Simulation summary

With DD-r²SCANH, we obtain for Na3In3SeS5 (P31m) a computed energy band gap of 3.4 eV.

Calculations on Ga$_{7}$NSb$_{6}$ (R3m) with LDA yield a computed energy band gap of 0.0 eV.

With LDA (VWN), we obtain for the Mo-Al-Ni compound Mo$_{3}$AlNi$_{2}$ (P3m1) a computed energy band gap of 0.0 eV.

With AM05, we obtain for ScBiSbInO$_{6}$ (R3) (external pressure of 4 GPa) a computed energy band gap of 2.7 eV.

With TM, we obtain for YLuV2Se8 (I-4) (-0.75% biaxial strain in the (001) plane) a computed energy band gap of 0.2 eV.

With HSE, we obtain for B$_{2}$NAs (Pmn2$_{1}$) a computed energy band gap of 0.5 eV.

With HSE, we obtain for strontium zirconium oxide (Sr$_{6}$ZrO$_{8}$) (Fm$\bar{3}$m) (external pressure of 6 GPa) a computed energy band gap of 5.4 eV.

Calculations on Bi$_{2}$OS$_{2}$ (P4/nmm) (under biaxial strain of +3% in the (001) plane, other dimensions fixed) with HSE06+D3 yield a computed energy band gap of 1.3 eV. In experiments on Bi2OS2 (P4/nmm), the optical gap is 0.99 eV (from a Tauc plot that assumes a direct transition, at an unstated temperature, by diffuse reflectance, on a powder).

Calculations on MnPbSeTe (P4mm) with HSE (remark: not the ground state; doubtful) yield a computed energy band gap of 0.3 eV.

Calculations on the Hf-Zr-Al compound Hf$_{2}$ZrAl$_{6}$ (P6/mmm) with HSE yield a computed energy band gap of 0.0 eV.

Calculations on β-lead monoxide (Pbcm) with HSE yield a computed energy band gap of 3.0 eV. In the lab, it shows a band gap of 2.8 eV (massicot).

With HSE03, we obtain for zirconium cadmium carbide (Zr$_{3}$CdC) (Pm$\bar{3}$m) a computed energy band gap of 0.0 eV.

Calculations on the Hf-Nb-Fe compound HfNbFe (Imma) (constrained to the TaNbFe lattice) with HSE yield a computed energy band gap of 0.0 eV.

With HSE, we obtain for the Ti-Sn compound Ti$_{2}$Sn (I4/mmm) (shear strain of +3.6% between the [001] and [100] directions) a computed energy band gap of 0.0 eV.

Calculations on GaSeBr (P2$_{1}$/m) with DD-RSH-CAM yield a computed energy band gap of 3.7 eV.

Calculations on InAlAsBi (P222$_{1}$) (constrained to the InAlAsSb lattice) with LC-ωPBE+SOC yield a computed energy band gap of 4.0 eV.